DFT results

Task: estimate the DFT-r2SCAN result for alpha-titanium nitride bromide.
Answer: density-of-states mass of the electrons 1.27 mₑ, electron mass in the lightest direction 0.23 mₑ, electrons' distance to the next band at their edge 1.39 eV, density-of-states mass of the holes 1.15 mₑ, hole mass in the lightest direction 0.21 mₑ and holes' distance to the next band at their edge 0.20 eV

Q: What does a learned potential, harmonic, on a structure that the potential relaxed and DFT didn't give for BiNbO4 [C2/c]?
A: The lowest optical phonon at Γ (negative if imaginary) by a learned potential is -201 cm⁻¹, the highest phonon at Γ without the LO shift by a learned potential is 892 cm⁻¹, the lowest phonon among the waves that double the cell (negative if imaginary) by a learned potential is -181 cm⁻¹, the most imaginary phonon (negative, or 0 if there is none) by a learned potential is -201 cm⁻¹ and the top of the phonon spectrum by a learned potential is 892 cm⁻¹.
As measured, BiNbO4 (Pnna) has a highest zone-centre phonon of 894 cm⁻¹ (powder, Raman scattering at room temperature).

Q: What does PBE+D3 give for NbO2Cl [Pnma] (remark: without LO-TO splitting)?
A: The top optical phonon is 723 cm-1.

Task: estimate the r2SCAN+rVV10, from the Fermi surface result for Y3C3SCl [C2/m, monoclinic].
Answer: mean plasma frequency 3.88 eV